Calculated properties

* Sr2CoSe3O9 (P-1, triclinic): DFT (r2SCAN) theoretical gap between filled and empty bands at the mesh's k-points, which can be wider than the band gap (0 if under 0.1 eV) 1.83 eV
* TeMoO6 (P4/mmm, tetragonal), under 2.5 GPa: PBE+U theoretical band gap 0.00 eV
* L12 ScAl3: DFT-LDA (remark: without LO-TO splitting) highest zone-center phonon 343 cm⁻¹
* zinc blende InSb (F-43m, cubic), biaxially strained by +2% in the (111) plane: DFT (PBEsol) volume 35.5 Å³ per atom; vs experimental value: unstrained InSb (F-43m): volume = 33.85 Å³/atom (diffraction)
* CuAsSe2 (P-4m2, tetragonal): DFT (PBEsol) density of states within about 0.2 eV of the Fermi level 0.361 states/eV per atom, mean Fermi velocity 3.959 10⁵ m/s, energy relative to the R3m structure -2.82 meV/atom
* HfSiS (P4/nmm, tetragonal), (001)-plane biaxial strain: +2%, cell clamped out of plane: DFT (PBEsol) theoretical band gap 0.00 eV; vs experimental value: unstrained HfSiS (PbFCl-type tetragonal, P4/nmm): band gap = 0 eV (metallic, no gap)
* MnFePtPd (Pmmm): SevenNet-l3i5 (machine-learned potential) volume 14.5 Å³ per atom
* Mg2Cd2Se3Te (Cm), +1.2% biaxial strain in the (001) plane: PET-OMat-S (machine-learned potential) energy relative to the unstrained cell 1.508 meV/atom, mean in-plane stress, positive in tension 0.656 GPa
* BiAlO3 (I4/mcm, tetragonal), under 16 GPa: RPBE theoretical smallest direct gap 1.768 eV
* La2AuGe3Si3 (Amm2, orthorhombic): DFT (PBEsol) density of states within about 0.2 eV of the Fermi level 0.274 states/eV per atom
* Zr3Ge3N8 (Imm2, orthorhombic): r2SCAN+D3(BJ)-ATM volume 12.2 Å³ per atom
* PdPtGe2 (P4mm): MACE-MPA-0 (machine-learned potential) volume 16.0 Å³ per atom
* MgCdF4 (Cmmm, orthorhombic), biaxially strained by -3% in the (010) plane: DFT (PBEsol) longest distance from Mg to its first shell of neighbours 2.028 Å, strain normal to the (010) plane 1.323 %
* Pb2Zr2N3F3 (Pmmm): DFT (PBE) lattice constant a 4.135 Å, lattice constant b 4.255 Å, lattice constant c 8.766 Å, density 7.492 g/cm³, mean distance to the nearest neighbour 2.284 Å
* Al2AsSb (P-4m2), +2% biaxial strain in the (001) plane, other dimensions held: hybrid DFT (HSE06) theoretical band gap 1.31 eV
* Sb2AsPF (C2/m, monoclinic), biaxially strained by -2% in the (001) plane: PBE+D3(BJ) density of states within about 0.2 eV of the Fermi level 0.159 states/eV per atom, energy relative to the unstrained cell 4.950 meV/atom, mean in-plane stress, positive in tension -1.831 GPa
* NbWV2O8 (Cmm2, orthorhombic), biaxially strained by +1.2% in the (100) plane: DFT (PBE) magnetic moment 0.24 μB per atom
* NbWS4 (P-6m2, hexagonal): DFT (r2SCAN) (remark: doubtful: it includes the strain energy of another functional's geometry) formation energy -1.00 eV per atom
* Cd2BiAsS6 (P-31m, trigonal): DFT-LDA (remark: doubtful: it includes the strain energy of another functional's geometry) formation energy -0.27 eV per atom
* PtNi3GeSi3 (Pm, monoclinic), +3% strain applied along the [100] axis: SevenNet-l3i5 (machine-learned potential) volume 13.4 Å³ per atom
* BiScAl2O6 (I-42m, tetragonal): BLYP electron effective mass 0.33 electron masses
* MgMnF4 (Cmmm, orthorhombic): BLYP+U (remark: doubtful) hole mass (harmonic mean over directions) 3.711 m_e
* InAlN2 (P3m1, trigonal), [1-100]–[0001] shear strain: +3.6%: DFT (PBE) (remark: doubtful: the gap is so narrow that the bands may be inverted) hole mass (harmonic mean over directions) 0.488 m_e
* Mg2Zn3O5 (Cm, monoclinic), [010]–[001] shear strain: +4.5%: MACE-MPA-0 (machine-learned potential) energy relative to the unstrained cell 2.992 meV/atom, shear stress 1.716 GPa